| Crystal | Symmetry | Case | Theory | Remark | Result | measured |
|---|---|---|---|---|---|---|
| NaCaVO4 | Cmcm, orthorhombic | - | vdW-DF3-opt1 | - | calculated largest Eg near the Fermi energy 3.614 eV; calculated E_gap (HOMO-LUMO) 3.614 eV | - |
| ZrPt5Zn4 | P4/mmm | - | PBEsol | - | lowest zone-center optical phonon frequency (negative if imaginary) 45.77 1/cm | - |
| Ta7MoSi4 | Immm, orthorhombic | close pair | MS0 | - | average DOS within approximately ±0.4 eV of the Fermi level 0.611 states/eV per atom | - |
| GeSb4S7 | P-3m1, trigonal | neutral S vacancy defect (v_S) (site 1 of 4), 36-atom cell | rev-vdW-DF2 | - | average outward relaxation of the first-neighbor shell around the defect -0.158 angstrom; greatest distance moved by any host atom 0.334 angstrom | - |
| MgYAuAg | - | thin (110)-oriented layer, about 7 Å thick, with In for the outermost Ag | LDA | - | WF 3.71 eV | - |
| GeSi2 | I41/amd | (101) surface, 15.2 Å film, hydrogen-capped | HSE12s | - | electron affinity (EA) 3.43 eV | - |
| Ti4VO8 | C2/m | neutral Ti vacancy (site 3 of 3), 26-atom cell, from the pure elements | r2SCAN+rVV10 | - | formation energy 3.81 eV | - |
| Ag2SnSe3 | - | thin (010)-oriented layer, about 13 Å thick ({110} on the underlying cubic axes) | BEEF-vdW | - | average DOS within approximately ±0.2 eV of the Fermi level 0.068 states/eV per atom | - |
| CsNa2Bi | R-3m | neutral Bi vacancy, 32-atom cell | HSE06 | doubtful: a hybrid seldom loses a moment, so this one has probably kept a false state from its start | calculated largest Eg near the Fermi energy 0.286 eV; calculated E_gap (HOMO-LUMO) 0.000 eV; total spin magnetic moment of the cell 0.001 μB; largest single-site spin moment (m_max) 0.000 μB | - |
| RhZnSn | F-43m | - | PET-OMAD-S (machine-learned potential) | - | lowest zone-center optical phonon frequency (negative if imaginary) 152.6 1/cm | - |
| MnGaGe | I4/mmm | (100) surface, 7.8 Å film | r2SCAN | - | WF 4.49 eV | - |
| CeSI | Pbca | (001) surface, 7.4 Å film | PBEsol | - | specific surface energy 0.49 J/m^2 | - |
| Sr3ScIn12 | P4/mmm, tetragonal | neutral Sr self-interstitial (Sr_i), 32-atom cell, from the pure elements | LDA | doubtful: it includes the strain energy of another functional's geometry | formation energy -0.46 eV | - |
| InAlPSb | P1, triclinic | neutral Sb vacancy defect (v_Sb) (site 2 of 4), 32-atom cell | r2SCAN | - | average outward relaxation of the first-neighbor shell around the defect -0.304 angstrom; greatest distance moved by any host atom 0.960 angstrom | - |
| La4SnSe3 | I4/mmm, tetragonal | - | PET-MAD-S 1.6 (machine-learned potential) | - | compression modulus 62 GPa | - |
| PtAs (10-10) surface | P6_3/mmc, hexagonal | 10.1 Å film | PBEsol | - | calculated bandgap energy 0.00 eV | - |
| ZrSn3Te8 | P2/m | - | MACE-MPA-0 (machine-learned potential) | doubtful: it includes the strain energy of another functional's geometry | E_f -0.31 eV atom⁻¹ | - |
| Rh5Ni2 | I4/mmm, tetragonal | - | r2SCAN+rVV10 | - | average DOS within approximately ±0.4 eV of the Fermi level 1.282 states/eV per atom; spin polarization near the Fermi level -16.51 %; largest single-site spin moment (m_max) 0.923 μB | - |
| Cs4Mg2SnSi | Amm2, orthorhombic | - | HSE06 | - | cell volume per atom 45.5 Å³/atom | - |
| TaNbMoP3 | Amm2 | Hf substituting for Nb, 1 in 5 | HSE12s | - | average DOS within approximately ±0.4 eV of the Fermi level 0.219 states/eV per atom | - |
| RbK3Na2As2 | P3m1, trigonal | neutral Na vacancy defect (v_Na) (site 1 of 2), 32-atom cell, from the pure elements | PBEsol | - | formation energy 1.22 eV | - |
| Pu2Pt2In (100) surface | P4/mbm, tetragonal | 11.3 Å film | PBEsol | not the ground state | WF 3.22 eV | - |
| HfZr2S6 | P-3m1, trigonal | neutral Zr-on-Hf antisite defect (Zr_Hf), 36-atom cell | HSE06 | - | calculated largest Eg near the Fermi energy 0.593 eV; calculated E_gap (HOMO-LUMO) 0.593 eV | - |
| Li3MnPt4Sn4 | P-43m | - | r2SCAN+rVV10 | not the ground state | cell volume per atom 19.4 Å³/atom | - |
| Ti2Pd5 | P-1, triclinic | neutral Ti vacancy defect (v_Ti), 28-atom cell | PBEsol | - | average DOS within approximately ±0.4 eV of the Fermi level 0.732 states/eV per atom | - |
| Sc3Fe4Ge2Si2 | Immm, orthorhombic | neutral Sc vacancy defect (v_Sc) (6-fold site), 33-atom cell, from the pure elements | MACE-MPA-0 (machine-learned potential) | not the ground state | formation energy 3.34 eV | - |
| A15 trimolybdenum silicide | - | - | PBEsol | - | cell volume per atom 14.4 Å³/atom | volume = 14.58 Å³/atom (diffraction) |
| melilite-type Sr2CuSi2O7 | - | N incorporated on the O sublattice (N_O) (site 1 of 3), 7.14% N | LDA+U | doubtful | calculated largest Eg near the Fermi energy 1.859 eV | - |
| LaYPd2In4 | Amm2 | (010) surface, 11.4 Å film | r2SCAN+D3(BJ)-ATM | - | WF 3.87 eV | - |
| ScAl2N3 | P3m1 | neutral N vacancy (site 4 of 6), 48-atom cell | optPBE-vdW | doubtful | total spin magnetic moment of the cell 0.125 μB; largest single-site spin moment (m_max) 0.022 μB | - |
| NaBi2 | Fd-3m | - | r2SCAN | doubtful | average DOS within approximately ±0.4 eV of the Fermi level 0.264 states/eV per atom | - |
| La5Pb2O12 | C2/m, monoclinic | - | HSE06 | - | E_f -2.52 eV atom⁻¹ | - |